Simulation summary

- ZrTiO₄ [#7]: SevenNet-0 (machine-learned potential) volume 11 Å³/atom
- matlockite-type BaFI, tellurium replacing iodine, 1 in 8: PBEsol theoretical widest gap near the Fermi level 3.029 eV, theoretical gap between filled and empty levels 0.155 eV
- ZrSiC₂ [#160]: PBE (remark: without LO-TO splitting) highest zone-center phonon frequency 746 cm-1
- NiRu3Al4 [Im-3m]: r²SCAN shear modulus (Hill average) 123.5 GPa, Young's modulus (Hill average) 309.9 GPa, highest zone-centre vibration of the computed cell 381.1 cm⁻¹, energy of mixing from RuAl and NiAl in the Pm-3m structure -51.06 meV/atom, Poisson's ratio (Hill average) 0.255, longitudinal speed of sound in a polycrystal 7.046 km/s
- NbSi₇C₈ [#156]: LDA lattice constant a 3.085 Å, lattice constant c 20.57 Å
- ZrP₂ [#62], (010) surface plane, 7.0 Å film: PET-MAD-S 1.6 (machine-learned potential) surface energy 1.3 J/m2
- TaSnSe₄ [#10], two-dimensional structure, 3 layers: r²SCAN work function 5.4 eV
- Ti2Cl3Br3 [Cm]: PBE+D3(BJ) net magnetic moment 0.2 μB/atom
- CaZrS3 [Pnma], P substituting for S (next to 2 Zr), 1 in 24: LDA (remark: doubtful: the moment doesn't fit the electron count, so bands are partly filled on this k-mesh) net spin moment of the cell 0.778 μB, largest spin moment on one atom 0.411 μB
- SnGe [#216]: LDA Poisson's ratio (Hill average) 0.229, longitudinal speed of sound in a polycrystal 4.240 km/s, transverse speed of sound in a polycrystal 2.514 km/s, elastic Debye temperature 275.4 K
- Ta₂ZrN₃ [#189], (101̄0) surface plane, 13.7 Å film: PBE work function 4.7 eV
- Zr₈C₃N₅ [#35]: rSCAN (remark: doubtful: it includes the strain energy of another functional's geometry) formation energy -1.7 eV/atom
- MoTaS₂Se₂ [#187]: r2SCAN+rVV10 (remark: doubtful) density of states within about 0.4 eV of the Fermi level 0.381 states/eV per atom
- CsCl-type LaZn, (110) surface plane, 5.3 Å film: PBE mean distance to the nearest neighbour 3.077 Å, distance between the film's outermost nuclei 2.874 Å, shortest distance between two atoms 3.077 Å
- rocksalt MnO [#225]: PBE (remark: not the ground state) density of states within about 0.4 eV of the Fermi level 0.439 states/eV per atom, spin polarisation near the Fermi level 29.44 %, largest spin moment on one atom 4.314 μB; vs lab value: ordered moment 4.8 μB (for Mn)
- LaSb₂As₃ [#38], tin replacing arsenic (next to 6 Sb), under +1.5% of biaxial strain in the (10-10) plane (on the ordered crystal's own axes), 16.7% Sn: LDA density of states within about 0.4 eV of the Fermi level 0.477 states/eV per atom
- SnC [P3m1], B substituting for C (site 1 of 3), 1 in 12: r²SCAN substitution energy -1.3 eV
- TaTiO₄ [#65], (010) surface plane, 6.8 Å film: PBE surface energy 0.4 J/m2
- CdCl₂ [#166]: LDA theoretical smallest direct gap 3.604 eV; vs lab value: band gap 6.4 eV (single crystal, near-normal-incidence reflectance)
- LaYAl₂O₆ [#44], germanium replacing aluminum, 1 in 8: PBE substitution energy 6.6 eV
- MgO2 [R-3m]: PBEsol theoretical widest gap near the Fermi level 2.409 eV, theoretical gap between filled and empty levels 2.409 eV; vs lab value: MgO2 (Pa-3): optical gap 4.41 eV (nanostructure, UV-Vis absorption)
- β-Ge₃N₄, (0001) surface plane, 6.2 Å film: HSE06 theoretical smallest direct gap 2.163 eV
- CoPd [#166], (112̄0) surface plane, 6.6 Å film: PBEsol surface energy 2.1 J/m2
- anticotunnite Na₂S, (010) surface plane, 4.3 Å film: PBE mean distance to the nearest neighbour 2.643 Å, distance between the film's outermost nuclei 2.477 Å, shortest distance between two atoms 2.643 Å